Simulation summary

Crystal	Symmetry	System	measured	Functional	Remark	Result
Fe2Co4NiPtB4	Amm2	-	-	DFT (PBEsol)	-	volume 9.0 Å3/atom
CaLa2InS	P4/mmm	-	-	r2SCAN+D3(BJ)-ATM	-	volume 32.0 Å3/atom
trigonal copper cadmium zinc oxide (CuCdZnO$_3$)	P$\bar{3}$m1	-	-	DFT (PBEsol)	-	volume 10.6 Å3/atom
orthorhombic YSeI	Pmmn	ε$_{biax}$ = -3% in the (001) plane	-	rVV10	without LO-TO splitting	highest Γ-point phonon frequency 229 cm-1
t-Se	-	at 2 gigapascals	Se (P3121) at ambient pressure: thermal conductivity 1.3 W/(m K) (in the basal plane, 300 K); Se (gray (trigonal), P3121) at ambient pressure: thermal conductivity 4.52 W/(m K) (along c, 298 K); Se (hexagonal, P3121) at ambient pressure: thermal conductivity 2.1 W/(m K) (polycrystal, 298 K)	r2SCAN+D3(BJ)	-	lowest zone-center optical phonon frequency (negative if imaginary) 127.4 cm-1; isotropic average of the lattice thermal conductivity tensor at 300 K 3.542 W m⁻¹ K⁻¹; basal-plane (⊥ c) lattice thermal conductivity at T = 300 K 1.992 W m⁻¹ K⁻¹; lattice thermal conductivity κ$_L$ along c at 300 K 6.642 W m⁻¹ K⁻¹; isotopically pure lattice thermal conductivity κ$_{pure}$ at 300 K, averaged over x, y and z 3.618 W m⁻¹ K⁻¹
tetragonal lanthanum iron carbide (LaFe$_2$C$_2$)	I4/mmm	ε$_{biax}$ = +1.5% in the (001) plane	-	HSE06 hybrid DFT	without LO-TO splitting	highest Γ-point phonon frequency 602 cm-1
MnP-type PtGe	Pnma	-	volume 16.08 Å³/atom (diffraction)	HSE12s	-	volume 16.2 Å3/atom
rhombohedral indium gallium aluminum antimonide (In$_2$Ga$_2$AlSb$_5$)	R3m	-	-	PET-OMAD-S (machine-learned potential)	-	lowest zone-center optical phonon frequency (negative if imaginary) 26.97 cm-1